Computed values

PbClI [Pnma] by LDA (VWN) → electron band mass 0.36 m_0
LiTa8 [I4/mmm] by PET-OMAD-S (machine-learned potential) → volume 17.1 Å³ per atom
Nb2VMn3 [P63/mmc], spins parallel by HSE06 (remark: doubtful) → maximum local spin moment 3.022 Bohr magnetons
ε-FeSi, +3% strain along [110], no Poisson relaxation by M06-SX → calculated direct band gap 2.088 eV [expt.: unstrained FeSi (cubic FeSi (B20), P213): smallest direct gap 0.07 eV (single crystal, 7 K, spectroscopic ellipsometry)]